Computed values

Ti4ZnCoN2 in Amm2 was studied in GGA-PBEsol, where its average volume per atom equals 11.7 Å³ per atom.
Within mBEEF, Rb5AuO2Te in P4/mmm (remark: doubtful) is found to have a directionally averaged hole effective mass (harmonic mean) of 2.568 m₀.
Within r2SCAN meta-GGA, hexagonal Sc₄SnN₂Se in P6̄m2, #187 (keeping the Sc₄SnC₂Se lattice) is found to have a resistivity ρ at 300 K of 41.4 μΩ-cm.
Within SevenNet-0 (machine-learned potential), tetragonal SrNi₂P₂ in I4/mmm, #139 (remark: without LO-TO splitting) is found to have a highest optical phonon frequency at Γ of 321 cm⁻¹.
trigonal Mg₅ZnTe₆ in P3̄1m, #162 (uniaxial strain ε = -1% along [0001]) was studied in PET-MAD-S 1.6 (machine-learned potential), where its lowest zone-centre optic mode frequency (negative when imaginary) equals 52.80 cm⁻¹.
monoclinic ordered HgSe₀.₂₅S₀.₅Te₀.₂₅ in Pm, #6 was studied in Stillinger-Weber (force field), where its polycrystalline shear wave velocity equals 1.540 km/s and its ΘD (elastic) equals 170.2 K.
tetragonal BaMg₂Cu₂ in I4/mmm, #139 was studied in PET-MAD-S 1.6 (machine-learned potential), where its bulk modulus equals 40 GPa.
Within r2SCAN meta-GGA, orthorhombic WCuAl in Imma, #74 (keeping the TaCuAl lattice) is found to have a density of states within about 0.2 eV of the Fermi energy of 0.310 states/eV per atom, a Drude ħω_p (rms average over x, y and z) of 3.122 eV and a direction-averaged ρλ of 24.36 10⁻¹⁶ Ω m².
hexagonal CaAlPO in P6₃mc, #186 was studied in GGA-PBEsol (remark: without LO-TO splitting), where its highest optical phonon frequency at Γ equals 779 cm⁻¹.
tetragonal PdCo₈ in I4/mmm, #139 (+2% isotropic strain within the (001) plane) was studied in r2SCAN+rVV10, where its average volume per atom equals 11.4 Å³ per atom.
trigonal ScZrSnC in P3̄m1, #164 was studied in HSE06 hybrid DFT, where its elastic stiffness coefficient c33 equals 222.7 GPa, its elastic stiffness coefficient c44 equals 74.81 GPa, its isotropic Poisson ratio (VRH) equals 0.230, its longitudinal wave velocity of the polycrystalline aggregate equals 6.025 km/s, its polycrystalline shear wave velocity equals 3.567 km/s and its ΘD (elastic) equals 448.7 K.
tetragonal Y₂CoPdC in P4/mmm, #123 was studied in GGA-PBEsol, where its resistivity ρ at 300 K equals 13.3 μΩ-cm.
Rh2Al2Sn in P-3m1 (on the lattice of Rh2In2Sn) was studied in MS-PBEl, where its density of states within about 0.2 eV of the Fermi energy equals 0.476 states/eV per atom.
Within HSE12s, Cu2CoSiS4 in Pc (remark: not the ground state) is found to have a largest on-site spin moment of 2.686 μB.
NiAs-type IrSn in P63/mmc was studied in r2SCAN meta-GGA, where its density of states within about 0.2 eV of the Fermi energy equals 0.371 states/eV per atom and its Fermi velocity averaged over the Fermi surface equals 8.235 10⁵ m/s.
Within PET-OMat-S (machine-learned potential), orthorhombic CuAlSeTe in I2₁2₁2₁, #24 is found to have a ΔEf of -0.46 eV atom⁻¹.
orthorhombic ordered In₀.₅Ga₀.₂₅Al₀.₂₅As in Amm2, #38 (keeping the In₂GaAlSb₄ lattice) was studied in TASK, where its calculated electronic band gap equals 0.00 eV.
Within GGA-PBEsol, hexagonal RbCuTe in P6̄m2, #187 is found to have a bulk modulus of 32 GPa.
Within vdW-DF-C09, monoclinic ordered LiAgSe₀.₇₅S₀.₂₅ in Cm, #8 is found to have a mixing energy relative to LiAgS and LiAgSe in the Pmn21 structure of 0.745 meV per atom.
rhombohedral ZrTe₂ in R3̄m, #166 was studied in HSE06+D3(BJ), where its average volume per atom equals 29.1 Å³ per atom.
Within GGA-PBEsol, monoclinic CuAgB₂S₂Se₂ in C2, #5 is found to have a calculated electronic band gap of 1.55 eV.
Within HSE12, monoclinic Mn₂AuC in C2/m, #12 is found to have an average volume per atom of 13.2 Å³ per atom.
Within vdW-DF2, HgO in R3m (on the lattice of CdO) is found to have a density of states within about 0.2 eV of the Fermi energy of 0.119 states/eV per atom.
hexagonal AgAu₂Al in P6₃/mmc, #194 was studied in GGA-PBEsol, where its ΔEf equals -0.20 eV atom⁻¹.
Within DFT-LDA, tetragonal Ga₃SbAs₂ in I4̄m2, #119 (remark: without LO-TO splitting) is found to have a highest optical phonon frequency at Γ of 260 cm⁻¹.
Within r2SCAN meta-GGA, Nb3Co in Pm-3n is found to have a bulk modulus of 203 GPa.
trigonal RbAg₃Te₂ in P3̄m1, #164 (-0.8% isotropic strain within the (0001) plane) was studied in r2SCAN+D4, where its average volume per atom equals 35.2 Å³ per atom. Measurements on unstrained RbAg3Te2 (C2/m) find a volume of 28.47 Å³/atom (diffraction).
Within r2SCAN+D3(BJ), cubic Cd₆HfO₈ in Fm3̄m, #225 (remark: doubtful: it includes the strain energy of another functional's geometry) is found to have a ΔEf of -1.72 eV atom⁻¹.
K2MoOBr5 in I4mm was studied in HSE06 hybrid DFT (remark: without LO-TO splitting), where its highest optical phonon frequency at Γ equals 1019 cm⁻¹.
Within HSE06 hybrid DFT, orthorhombic ordered Ga₁.₅Al₀.₅NSb in Cmm2, #35 is found to have a density of states within about 0.2 eV of the Fermi energy of 0.195 states/eV per atom.
Within PET-MAD-S 1.6 (machine-learned potential), trigonal ZnS in P3m1, #156 (-1% isotropic strain within the (101̄0) plane) is found to have a strain energy of 1.556 meV per atom and a ⟨σ∥⟩ (tension positive) of -1.321 GPa.
Within r2SCAN meta-GGA, β-Sn in I41/amd (+2.4% biaxial strain in the (100) plane) is found to have a resistivity ρ at 300 K of 14.8 μΩ-cm. Experiment gives unstrained Sn (β (white tin), tetragonal, I41/amd) a resistivity of 11.5 μΩ cm (293 K).